Computed values

ilmenite-type ZnSnO3 in R-3; derived from r2SCAN and from AFQMC on cohesion (with the RPA's size correction); E<sub>coh</sub>/V (AFQMC): 0.385 eV/Å³
monoclinic Cu<sub>5</sub>V<sub>2</sub>O<sub>10</sub> in No. 14; r2SCAN+U+rVV10; maximum local magnetic moment: 0.70 μ_B; spontaneous magnetization: 0.00 T; energy gain of the FM state over the most stable alternative spin configuration: -8 meV per magnetic atom
triclinic Cu<sub>2</sub>InAlSe<sub>3</sub>S in No. 1, (10-1) face; r2SCAN; surface energy γ: 0.5 J m⁻²
Cu2BeGeS4 in I-4; r2SCAN; density: 4.08 g/cm^3; formation energy ΔE<sub>cp</sub> relative to the most competing phases: -1 meV atom⁻¹; atomization energy per atom: 4.03 eV atom⁻¹
B19 Mg<sub>0.5</sub>Cd<sub>0.5</sub>, (001) face; r2SCAN; work function: 4.0 eV
BaGeN2 in Cmce; r2SCAN; bulk modulus B: 96 GPa
Gd2Ru2O7 in Fd-3m; r2SCAN (remark: the magnetic order is undecided); net magnetization: 0.0 Bohr magnetons per atom
orthorhombic HfPtGa in No. 62; r2SCAN; formation energy: -1.0 eV atom⁻¹
MnSnF4 in P-1; derived from the RPA on the spins' coupling (on r2SCAN+U's orbitals); ΔE<sub>RPA</sub> = E(FM) − E(lowest antiparallel order): 9 meV per magnetic atom
tetragonal Ba<sub>3</sub>VO<sub>5</sub> in No. 140; r2SCAN+U; volume per atom: 17 Å³/atom
glaserite-type Tl<sub>2</sub>MoO<sub>4</sub>; derived from DFT (r2SCAN); r²SCAN bandgap before the G₀W₀ correction: 3.43 eV
orthorhombic Y<sub>3</sub>Os in No. 62; r2SCAN; volume per atom: 27 Å³/atom
rock-salt PaC; r2SCAN; bulk modulus B: 180 GPa
sulvanite Cu<sub>3</sub>NbS<sub>4</sub> in No. 215; r2SCAN+rVV10; bulk modulus B: 46 GPa
Li3RhAl4 in Im-3m, (321) surface; r2SCAN; surface energy γ: 1.1 J m⁻²
orthorhombic V<sub>2</sub>O<sub>3</sub> in No. 73; r2SCAN+U; bulk modulus B: 213 GPa; vs experimental value: V2O3 (R-3c): bulk modulus = 197 GPa (powder, synchrotron X-ray diffraction in helium to 18.9 GPa)